Calculated properties

delta-MoN (space group P6_3mc) by PET-OMat-S (machine-learned potential) => volume per atom 10.1 Å³ per atom; vs experimental value: volume = 10.01 Å³/atom (diffraction)
monoclinic BaPbSn2O6 (space group Pm), in the unit cell of BaPbTi2O6 by DFT-PBE => conduction-band effective mass 0.27 m₀
B2 WMo (space group Pm-3m), -4.5% axial strain in the [111] direction by PET-OMAD-S (machine-learned potential) => volume per atom 15.3 Å³ per atom
orthorhombic Ti2NbVN4 (space group Pmmm), -3% (001) biaxial strain, out-of-plane dimension fixed by PET-OMAD-S (machine-learned potential) => total energy per atom referenced to zero strain 38.62 meV/atom, average in-plane stress (tensile positive) -23.20 GPa
trigonal CdCu5O6 (space group P3m1) by MACE-MPA-0 (machine-learned potential) => elastic constant C44 12.12 GPa, νH 0.440, vL (polycrystal) 4.786 km s⁻¹, S-wave velocity of the polycrystalline material 1.569 km s⁻¹, elastic Debye temperature θD 230.0 K
rhombohedral GeBi2SeTe3 (space group R3m) by DFT-HSE06 (remark: doubtful: the step to a band edge, which was taken from another method's bands, may not hold here) => calculated Eg^dir 0.397 eV
monoclinic La3Ga2Al2Cl (space group Cm) by RPBE => DOS within ~0.4 eV of EF 0.421 states/eV per atom
tetragonal ZrTiO4 (space group I4_1/amd) by DFT-PBEsol => lowest optical phonon frequency at Γ (imaginary shown as negative) 103.2 cm^-1, mean electronic dielectric constant ε∞ 5.226
hexagonal AlBNAs (space group P-6m2), +1% (0001) biaxial strain by DFT (LDA) => conduction-band effective mass 0.25 m₀
orthorhombic SrMnCO2 (space group Pmmm), uniaxial [100] strain of +2%, laterally clamped by DFT-PBE => magnetic moment per atom 0.00 μB per atom
monoclinic Nb2V2WMo (space group C2/m) by DFT-r2SCAN => DOS within ~0.2 eV of EF 0.458 states/eV per atom
14H-SiC, -3.6% (0001) biaxial strain by DFT-PBE => conduction-band effective mass 0.53 m₀; vs experimental value: unstrained SiC (α, P63mc): electron mass = 0.6 m_e (averaged effective mass)
Au5CuSn2 (space group Pmm2) by rev-vdW-DF2 (remark: doubtful: it includes the strain energy of another functional's geometry) => ΔHf -0.06 eV atom⁻¹
monoclinic Mg2HgIn2Bi (space group Pm) by MACE-MPA-0 (machine-learned potential) => volume per atom 25.7 Å³ per atom
orthorhombic Ba2TiPbO6 (space group Amm2) by r2SCAN+rVV10 => volume per atom 14.4 Å³ per atom
Mo2SSe3 (space group Imm2) by GFN1-xTB (tight binding) (remark: doubtful: it relaxed to a cell whose proportions differ from the given one's by over 8%) => conduction-band effective mass 0.88 m₀
rhombohedral SnPbGe2 (space group R3m) by LAK => ΔHf 0.13 eV atom⁻¹
orthorhombic LiH2OCl (space group Cmcm), +1.5% (100) biaxial strain by WC => lowest optical phonon frequency at Γ (imaginary shown as negative) 81.63 cm^-1
In2NP (space group Pmn21) by DFT-r2SCAN => density 5.677 g cm⁻³, average distance from each atom to its closest neighbor 2.266 Å, unit-cell parameter a 3.813 Å, lattice constant b 6.771 Å, lattice parameter c 6.223 Å, mean bond length between the P site and its 7 nearest neighbours 3.022 Å
rhombohedral Co4GeSi3 (space group R3) by DFT-PBE => lowest optical phonon frequency at Γ (imaginary shown as negative) 172.0 cm^-1
monoclinic TiNb2N3 (space group C2/m), Immm-type ordering by DFT-PBE => DOS within ~0.4 eV of EF 0.448 states/eV per atom, E − E(C2/m ordering) 0.768 meV/atom
tetragonal CsKAgSbCl6 (space group P4/nmm) by HSE06@PBE => calculated bandgap energy 2.13 eV
Ba2BiTaO6 (space group R-3), +2% biaxial strain in the (0001) plane, other dimensions held by DFT-PBEsol (remark: doubtful) => hole conductivity effective mass (directional harmonic mean) 0.430 m₀
tetragonal Ag2InSn (space group P4/mmm), +1% (001) biaxial strain by DFT-PBEsol => calculated bandgap energy 0.00 eV
rhombohedral Ga5P3As2 (space group R3m) by MACE-MPA-0 (machine-learned potential) => elastic constant C44 36.15 GPa
monoclinic Cu3In2AlO6 (space group C2/m), +4.5% axial strain in the [001] direction by PBEsol+D3 => total energy per atom referenced to zero strain 4.750 meV/atom, uniaxial normal stress (compression negative) 2.938 GPa
HfTi2N3 (space group P-3m1), -1% uniaxial strain along [0001] by DFT-PBEsol => mean lateral strain ε_lat 0.296 %
orthorhombic MoCoCu2 (space group Amm2) by SevenNet-0 (machine-learned potential) => ΔHf 0.19 eV atom⁻¹
trigonal Nb2S3Se (space group P3m1) by PBE+D3(BJ) => ΔHf -1.10 eV atom⁻¹
orthorhombic VWSe4 (space group Cmmm), in the unit cell of NbWSe4 by DFT-PBEsol => calculated bandgap energy 0.00 eV
cubic MnRhCd2 (space group Fm-3m), at p = 6 GPa by DFT-PBEsol => DOS within ~0.2 eV of EF 0.597 states/eV per atom, mean Fermi speed 4.694 10⁵ m/s, spin polarization P close to the Fermi level -28.12 %, largest on-site spin moment 3.681 μ_B
trigonal Mo2Ta2CN3 (space group P3m1) by TPSS => DOS within ~0.2 eV of EF 0.304 states/eV per atom